Simulation summary

| compound | symmetry | system | theory | remark | result | experiment |
|---|---|---|---|---|---|---|
| ZrHf$_2$SiO$_8$ | P2, monoclinic | - | MS2 | - | ΔE$_f$ -3.4 eV/atom | - |
| CaMgCl$_4$ | C2/m, monoclinic | - | PET-OMAD-S+D3(BJ) (machine-learned potential) | without LO-TO splitting | highest-frequency Γ mode without LO–TO splitting 322 1/cm | - |
| Zn$_2$NBr | P3m1, trigonal | - | vdW-DF-cx | without LO-TO splitting | highest-frequency Γ mode without LO–TO splitting 588 1/cm | - |
| Sn$_3$PtS$_6$Se$_2$ | Cm, monoclinic | - | r2SCAN+D3(BJ) | - | directional harmonic mean hole mass ⟨1/m$_h$*⟩⁻¹ 0.600 m₀ | - |
| CuPb4Se4S4 | R3m | +1.2% biaxial strain in the (0001) plane | PBE+D3 | - | theoretical energy gap 0.0 eV | - |
| AlInSb$_2$ | Ima2, orthorhombic | - | SevenNet-0 (machine-learned potential) | - | energy relative to the ordered P$\bar{4}$m2 structure 1.738 meV atom⁻¹ | - |
| CuSrH$_3$ | Pm$\bar{3}$m, cubic | - | PBEsol | - | atomic volume 10 A^3/atom | - |
| Mg$_3$Pd$_3$As$_4$ | P$\bar{4}$3m, cubic | - | MACE-MPA-0 (machine-learned potential) | - | elastic stiffness constant C$_{11}$ 81.78 GPa; elastic stiffness constant C$_{12}$ 68.62 GPa; elastic stiffness constant C$_{44}$ -18.65 GPa | - |
| cubic BaZrO$_3$ | Pm$\bar{3}$m, cubic | - | GW (G0W0@PBE) | - | theoretical minimum direct energy gap 4.855 eV | smallest direct gap = 4.89 eV (cubic perovskite, UV-visible transmittance) |
| Cd$_2$ZnTe$_3$ | I$\bar{4}$m2, tetragonal | - | BLYP | - | theoretical minimum direct energy gap 0.366 eV | - |
| TiB | Pnma | +1.6% biaxial strain in the (001) plane | PBEsol | - | unit-cell edge length a 6.158 Å; lattice parameter b 3.083 Å; c-axis length 4.501 Å; crystal density 4.562 g/cm³; mean distance to the closest neighbouring atom 2.086 Å; shortest bond length from Ti to its first coordination sphere 2.345 Å | TiB (Pnma): a = 6.12, b = 3.06, c = 4.56 Å (diffraction, on the paper's own axes); unstrained TiB (orthorhombic, Pnma): density = 4.56 g/cm³ (theoretical density) |
| HfSiO$_4$ | Cmmm, orthorhombic | - | SevenNet-l3i5+D3(BJ) (machine-learned potential) | - | atomic volume 10 A^3/atom | HfSiO4 (I41/amd): volume = 10.73 Å³/atom (diffraction) |
| polar orthorhombic HfO$_2$ | Pca2$_1$, orthorhombic | (001) plane strained biaxially by -1.2% | PBEsol | - | theoretical energy gap 4.4 eV | unstrained HfO2 (phase not stated): band gap = 5.55 eV |
| Cu$_2$CdSnTe$_4$ | I$\bar{4}$2m, tetragonal | - | r2SCAN | - | theoretical energy gap 0.2 eV | - |
| GeSi2O6 | C2 | +0.5% biaxial strain in the (001) plane | PBE | - | unit-cell edge length a 8.851 Å; lattice parameter b 5.030 Å; c-axis length 5.565 Å; crystal density 3.013 g/cm³; mean distance to the closest neighbouring atom 1.645 Å; shortest bond length from Ge to its first coordination sphere 1.752 Å | - |
| Y$_4$Sc$_3$InN$_8$ | P2/m, monoclinic | -2% uniaxial strain parallel to [001] | PBEsol | doubtful: the gap is so narrow that the bands may be inverted | directional harmonic mean hole mass ⟨1/m$_h$*⟩⁻¹ 0.389 m₀ | - |
| NbW$_3$Se$_8$ | Pmm2, orthorhombic | uniaxially strained by +3.6% along [100], zero transverse strain | PBE+D3(BJ) | - | mean distance to the closest neighbouring atom 2.545 Å; shortest bond length from Nb to its first coordination sphere 2.585 Å; longest Nb–neighbour distance in the first coordination sphere 2.585 Å | - |
| InGaSb$_2$ | Pmmn, orthorhombic | at 4 GPa | RPBE | - | theoretical energy gap 0.0 eV | Ga0.5In0.5Sb (alloy, F-43m) at ambient pressure: band gap = 0.43 eV |
| L12 Pd$_3$Fe | Pm$\bar{3}$m, cubic | (001) plane strained biaxially by -1.2% | MEAM (force field) | - | atomic volume 14 A^3/atom | - |
| In$_2$YAlN$_4$ | P3m1, trigonal | (0001) plane strained biaxially by +1.5% | HSE06@PBE | - | theoretical minimum direct energy gap 1.556 eV | - |
| ScGaAlN$_3$ | Imm2, orthorhombic | (001) plane strained biaxially by +2% | LDA | - | atomic volume 10 A^3/atom | - |
| WMo$_3$O$_{12}$ | Pm, monoclinic | -0.75% uniaxial strain parallel to [100] | rVV10 | - | longest Mo–neighbour distance in the first coordination sphere 2.135 Å; average transverse strain 0.242 % | - |
| L1₁-ordered PtCu | - | -1% uniaxial strain parallel to [0001] | PET-OMat-S (machine-learned potential) | - | atomic volume 14 A^3/atom | - |
| Li$_2$BiPF$_{12}$ | P$\bar{1}$, triclinic | - | PBEsol | - | ΔE$_f$ -2.4 eV/atom | - |
| Cu$_2$RhPt | P3m1, trigonal | - | PBE | - | density of states N(E) averaged over approximately E$_F$ ± 0.2 eV 0.989 states/eV per atom; spin polarisation in the vicinity of the Fermi level -10.41 %; maximum spin magnetic moment on a single atom 0.346 Bohr magnetons | - |
| In$_2$GaP$_2$As | P3m1, trigonal | - | PBE | - | atomic volume 26 A^3/atom | - |
| VS$_2$ | - | two-dimensional (2D) nanosheet, +1.5% uniaxial strain along the shortest lattice vector | PBEsol | - | mean distance to the closest neighbouring atom 2.337 Å; z$_{max}$ − z$_{min}$ of the atomic positions 2.964 Å; shortest bond length from V to its first coordination sphere 2.337 Å; longest V–neighbour distance in the first coordination sphere 2.348 Å; transverse in-plane strain ε$_{trans}$ -0.426 % | - |
| PdPtS$_2$ | P$\bar{3}$m1, trigonal | - | MACE-MPA-0 (machine-learned potential) | - | ΔE$_f$ -0.1 eV/atom | - |
| sulvanite Cu$_3$NbS$_4$ | - | +1% uniaxial strain parallel to [001] | PBEsol | without LO-TO splitting | highest-frequency Γ mode without LO–TO splitting 431 1/cm | unstrained Cu3NbS4 (P-43m): highest zone-centre phonon = 440 cm⁻¹ (infrared reflectivity) |
| HfSnSi$_2$O$_8$ | I$\bar{4}$m2, tetragonal | (110) plane strained biaxially by -2% | LDA | - | theoretical minimum direct energy gap 3.033 eV | - |
| MgO | F$\bar{4}$3m, cubic | - | SevenNet-0 (machine-learned potential) | - | G$_H$ 45.46 GPa; E$_{Hill}$ 120.0 GPa; elastic stiffness constant C$_{11}$ 140.3 GPa; elastic stiffness constant C$_{12}$ 96.12 GPa; elastic stiffness constant C$_{44}$ 73.37 GPa | MgO (Fm-3m): Young's modulus = 310 GPa (at room temperature, on a single crystal); MgO (periclase, Fm-3m): shear modulus = 130.8 GPa (single crystal, 298 K, Hill average from single-crystal moduli) |
| Ca$_2$F$_3$Cl | R3m, rhombohedral | at 2 GPa | PBEsol | - | average electron effective mass 0.56 m₀ | - |